Within r2SCAN, CrB2 (R-3m) (-1.2% biaxial strain in the (10-10) plane) is found to have a volume per atom of 7.6 Å³ per atom. Experimentally, unstrained CrB2 (P6/mmm) has a volume of 7.82 Å³/atom (diffraction).
Y2Ag2ZrSnS8 (C2/m, #12) was studied in SCAN+rVV10, where its volume per atom equals 23.4 Å³ per atom.
Within r2SCAN, MgRuCo2C (P4/mmm) is found to have a volume per atom of 11.6 Å³ per atom.
Within HSE06, Ru6PtNi2 (P-3m1) is found to have a volume per atom of 13.0 Å³ per atom.